TiPbB (Cmmm) / r2SCAN / net magnetic moment 0.00 μB per atom
ScZnPO (R-3m, #166) / r2SCAN / net magnetic moment 0.00 μB per atom
Cu5Ge2 (R-3m, #166) / r2SCAN / net magnetic moment 0.00 μB per atom
half-Heusler ZrNiSn (F-43m) / r2SCAN+rVV10 / net magnetic moment 0.00 μB per atom
InAlSiS4 (I222, #23) / PBEsol / net magnetic moment 0.00 μB per atom
rhombohedral barium titanium oxide (R3m, #160) / HSE06 / net magnetic moment 0.00 μB per atom
HfP2S6 (R3) / HSE06+D3 / net magnetic moment 0.00 μB per atom
Rb2BaHfO4 (P2/c, #13) / r2SCAN+rVV10 / net magnetic moment 0.00 μB per atom
Bi2O3 (bismuth trioxide) (Cmcm, #63) / HSE06 / net magnetic moment 0.00 μB per atom
CuScTe2 (P3m1) / r2SCAN+rVV10 / net magnetic moment 0.00 μB per atom
Fe3Co (P4/mmm, #123) / r2SCAN / net magnetic moment 2.47 μB per atom [observed: Fe0.75Co0.25 (alloy, Im-3m): saturation moment per atom = 2.45 μB (magnetization)]
Zr6NiSb2 (P-62m, #189) / r2SCAN / net magnetic moment 0.00 μB per atom
Th3C4As (I222, #23) / r2SCAN+rVV10 / net magnetic moment 0.00 μB per atom
CaY2Be2Si2O10 (P2_1/c, #14) / r2SCAN / net magnetic moment 0.00 μB per atom
WN2 (tungsten dinitride) (P6_422, #181) / r2SCAN / net magnetic moment 0.00 μB per atom
TlGaCl6 (P2_12_12, #18) / r2SCAN+rVV10 / net magnetic moment 0.00 μB per atom
W3Tc7CoSi5 (R3m, #160) / r2SCAN / net magnetic moment 0.03 μB per atom
Ta4PtZn2 (Immm, #71) / r2SCAN / net magnetic moment 0.00 μB per atom
Zr4TaMoC2N2 (Pmma) / r2SCAN / net magnetic moment 0.00 μB per atom
Ta4InGaSnC2 (P3m1) / r2SCAN / net magnetic moment 0.00 μB per atom
TlV4Se4S4 (Cm) / r2SCAN (remark: the magnetic order is undecided) / net magnetic moment 0.39 μB per atom
Ho3Cu3AlSi2 (Pnma, #62) / r2SCAN (remark: 4f moments left out) / net magnetic moment 0.00 μB per atom
SrNi2AlSi (P4/nmm, #129) / r2SCAN / net magnetic moment 0.00 μB per atom
Ni2Ir5Au2 (P-3m1, #164) / r2SCAN (remark: the magnetic order is undecided) / net magnetic moment 0.00 μB per atom
Na2ThMoO6 (Pna2_1, #33) / r2SCAN / net magnetic moment 0.00 μB per atom
CaSnN2 (R-3m) / HSE06 / net magnetic moment 0.00 μB per atom
SrBe2As2 (I4/mmm, #139) / r2SCAN / net magnetic moment 0.00 μB per atom
CaZn11 (I4_1/amd, #141) / r2SCAN / net magnetic moment 0.00 μB per atom
Ti2V5W5Cd6 (P4mm, #99) / r2SCAN / net magnetic moment 0.00 μB per atom
ScNbBi2 (P-3m1, #164) / r2SCAN+rVV10 / net magnetic moment 0.00 μB per atom
LiSrBiMoO6 (P2_1, #4) / r2SCAN / net magnetic moment 0.00 μB per atom
Sc3Hf2In3 (P63/mcm) / r2SCAN (remark: the magnetic order is undecided) / net magnetic moment 0.00 μB per atom